Simulation summary

Compound & Symmetry & Case & Theory & Remark & Result & experimental value \\
\hline
SiO2 & C2 & - & PBE0 & - & theoretical smallest direct gap 8.299 eV & SiO2 (P42/mnm): optical gap 8.75 eV (single crystal, 290 K, optical absorption threshold) \\
ZrO2 (zirconium dioxide) & P42/nmc, #137 & - & GGA-PBEsol & without LO-TO splitting & highest zone-center phonon 641 cm-1 & highest zone-centre phonon 648 cm⁻¹ (tetragonal, powder, Raman spectroscopy) \\
W3MoSe7Te & Cm & - & GFN1-xTB (tight binding) & without LO-TO splitting & highest zone-center phonon 307 cm-1 & - \\
In6N5P & P3m1, #156 & - & GFN1-xTB (tight binding) & - & elastic constant C44 18.61 GPa; Poisson's ratio (Hill average) 0.348; Vickers hardness (empirical estimate) 3.607 GPa; longitudinal speed of sound in a polycrystal 4.197 km/s; transverse speed of sound in a polycrystal 2.026 km/s; elastic Debye temperature 255.1 K & - \\
MoReSe4 & Cm, #8 & - & PBE+D3(BJ) & - & formation energy -0.40 eV/atom & - \\
CsKCr4As4 & C2/m, #12 & at 3 gigapascals & DFT-LDA & - & density of states within about 0.2 eV of the Fermi level 0.314 states/eV per atom & - \\
ZnSiN2 (zinc silicon nitride) & R3m, #160 & - & DFT-LDA & doubtful & mean electronic relative permittivity 5.745 & - \\
LiSc & P4/mmm, #123 & - & DFT-LDA & - & density of states within about 0.2 eV of the Fermi level 1.323 states/eV per atom & - \\
WO3 & Pm-3m & +0.5% biaxial strain in the (001) plane & GGA-PBEsol & - & density 6.945 g/cm³; mean distance to the nearest neighbour 1.905 Å; shortest distance from W to its first shell of neighbours 1.899 Å; longest distance from W to its first shell of neighbours 1.910 Å; strain normal to the (001) plane -0.071 % & unstrained WO3 (monoclinic, P21/c): density 7.2 g/cm³ \\
MgZn2Te3 & P3m1, #156 & - & GGA-PBE & - & bulk modulus 39 GPa & - \\
NaBi & P4/mmm & - & GGA-PBEsol & - & lattice constant a 3.364 Å; lattice constant c 4.897 Å; density 6.953 g/cm³; mean distance to the nearest neighbour 3.364 Å & a = 3.46, c = 4.8 Å (L1_0), density 6.65 g/cm³ (X-ray) \\
Sc5B2N7 & R3m, #160 & - & DFT-LDA & - & theoretical band gap 1.73 eV & - \\
MnFeTe2 & P-3m1, #164 & +1% strain along [0001], no Poisson relaxation & GGA-PBE & doubtful & density of states within about 0.2 eV of the Fermi level 0.464 states/eV per atom; spin polarisation near the Fermi level 39.37 % & - \\
YSc2Ga3N6 & C2 & +1.5% biaxial strain in the (010) plane, other dimensions held & GGA-PBEsol & - & mean distance to the nearest neighbour 2.141 Å; shortest distance from N to its first shell of neighbours 2.063 Å; longest distance from N to its first shell of neighbours 2.377 Å & - \\
WMoTa2S8 & P3m1 & at 3 GPa & rev-vdW-DF2 & - & density of states within about 0.4 eV of the Fermi level 0.317 states/eV per atom & - \\
HfSiC2 & P63mc & - & MACE-MPA-0 (machine-learned potential) & doubtful: it relaxed to a cell whose proportions differ from the given one's by over 8% & volume 13.0 Å³/atom & - \\
Ta4PtAl11 & C222, #21 & - & GGA-PBE & - & density of states within about 0.4 eV of the Fermi level 0.347 states/eV per atom & - \\
thortveitite (scandium disilicate) & C2/m, #12 & +1% (001) biaxial strain & PET-OMat-S+D3(BJ) (machine-learned potential) & - & energy relative to the unstrained cell 1.644 meV/atom; mean in-plane stress, positive in tension 2.232 GPa & - \\
LiCoOSe & R3m, #160 & at 6 gigapascals & GGA-PBEsol & - & lowest optical phonon at the zone centre (negative if imaginary) 204.2 cm⁻¹ & - \\
FePt (iron platinum) & Imm2, #44 & +5.4% shear deformation between [100] and [010] & GGA-PBE & - & magnetic moment 1.61 μB/atom & unstrained FePt (P4/mmm): saturation moment per atom 1.7 μB (magnetization) \\
CuAl & P-6m2, #187 & - & EAM (force field) & doubtful: it relaxed to a cell whose proportions differ from the given one's by over 8%; without LO-TO splitting & highest zone-center phonon 285 cm-1 & - \\
CdZn3O4 & Cm, #8 & +2% strain applied along the [100] axis & HSE06@PBE & - & theoretical smallest direct gap 1.847 eV & CdZn3O4 (alloy, P63mc): band gap 2.46 eV (film, near-band-edge luminescence) \\
TiSiC2 & R3m, #160 & - & MACE-MPA-0 (machine-learned potential) & - & shear modulus (Hill average) 59.36 GPa; Young's modulus (Hill average) 158.3 GPa; elastic constant C11 285.9 GPa; elastic constant C12 155.4 GPa; elastic constant C13 85.44 GPa; elastic constant C33 230.1 GPa & - \\
CaSnF4 & R-3m, #166 & - & HSE06@PBE & - & theoretical band gap 4.53 eV & - \\